When a (110) slab of orthorhombic disilicon dinitride oxide in Cmc2₁, no. 36 (18.9 Å thick layer) is calculated with RPBE, the calculated VBM–CBM gap is 3.70 eV.
When a (001) slab of orthorhombic Ta₂NbC₃ in Immm, no. 71 (19.0 Å thick layer) is calculated with DFT-PBE, the avg. NN distance rNN is 2.201 Å, the extent of the slab's atomic coordinates along the surface normal is 17.46 Å and the min. internuclear distance is 2.098 Å.
When Sc2InGa2N5 in Imm2 is calculated with DFT-PBEsol, the ΔHf is -0.84 eV per atom.
When orthorhombic TaNb₂MoAl₁₂ in Pmmm, no. 47 is calculated with DFT-PBEsol, the ΔHf is -0.37 eV per atom.
We ran DFT (LDA) on hexagonal Y₄As₂Se₃ in P-6m2, no. 187 and found that its cell volume per atom is 26.0 Å³/atom.
When an isolated sheet of monoclinic Hf₂Te₃S₃ in Pm, no. 6 (3L) is calculated with PBE+D3(BJ) (remark: doubtful), the cleaving energy is 0.30 J m-2.
We ran DFT (LDA) on the (100) surface of Si3CGe2 in I-4m2 (7.2 Å film) and found that its electronic DOS in a window of about ±0.2 eV centered on the Fermi energy is 0.242 states/eV per atom.
When θ-Al₂Cu in I4/mcm, no. 140 is calculated with DFT-PBE, the cell volume per atom is 14.9 Å³/atom. Measurements on Al2Cu (I4/mcm) find a volume of 14.96 Å³/atom (diffraction).
We ran DFT-PBE on the (100) surface of HfZrO4 in Pmmn (5.4 Å film) and found that its avg. NN distance rNN is 2.069 Å, its extent of the slab's atomic coordinates along the surface normal is 3.931 Å and its min. internuclear distance is 2.043 Å.
We ran r²SCAN+D4 on rhombohedral InSbSe₃ in R3m, no. 160 and found that its electron effective mass m* is 0.20 m₀.
We ran DFT-PBE on the (110) surface of AlFe in Pm-3m (8.0 Å film) and found that its magnetic moment per atom is 0.68 Bohr magnetons per atom.
We ran DFT-PBE on a (010) slab of monoclinic Ga₃AlN₄ in Cm, no. 8 (7.9 Å thick layer) and found that its ionisation energy is 5.69 eV.
We ran DFT-r2SCAN on monoclinic Pt₂Pd₆SiGe₇ in Cm, no. 8 and found that its D_calc is 10.12 g cm⁻³, its avg. NN distance rNN is 2.478 Å, its unit-cell parameter a is 12.42 Å, its b-axis length is 7.202 Å, its cell parameter along the c axis is 5.742 Å and its β (conventional cell) is 90.07 deg.
When a (0001) slab of hcp lanthanum in P6₃/mmc, no. 194 (9.1 Å thick layer) is calculated with DFT-PBE, the work function Φ is 3.09 eV. In experiments on La (α, hexagonal, P63/mmc), the work function is 3.5 eV.
We ran SevenNet-l3i5 (machine-learned potential) on a (100) slab of tetragonal Ba122 (9.8 Å thick layer) and found that its surface energy per unit area is 0.82 J m-2.
We ran HSE06@PBE on Si_B in orthorhombic RbNa₂BO₃ in Pmmn, no. 59 (on 1 of 4 sublattice sites) and found that its calculated largest energy gap near the Fermi level is 1.954 eV, its calculated energy of the lowest unoccupied state relative to the highest occupied state is 1.954 eV, its total spin magnetic moment of the cell is 1 μB and its maximum atom-resolved spin moment is 0.178 μB.